Computed values

We ran DFT-PBEsol on WTiSi2 (space group Imm2) and found that its largest W–ligand distance in the first coordination shell is 3.086 angstrom.

When Ni5CuAl6 (space group Cmmm) is calculated with DFT-PBEsol, the average volume per atom is 12 Å³ per atom.

When Bi1 Li2 O6 Sb1 (space group R3) ((0001)-plane biaxial strain: -1.6%) is calculated with DFT-PBEsol (remark: doubtful), the hole eff. mass (directional harmonic avg.) is 4.088 m₀.

When Ag8 Se6 Sn1 (space group Pmn2₁) ((001)-plane biaxial strain: -1.5%) is calculated with DFT-PBE, the average volume per atom is 24 Å³ per atom. As measured, unstrained Ag8 Se6 Sn1 (Pmn21) has a volume of 22.80 Å³/atom (diffraction).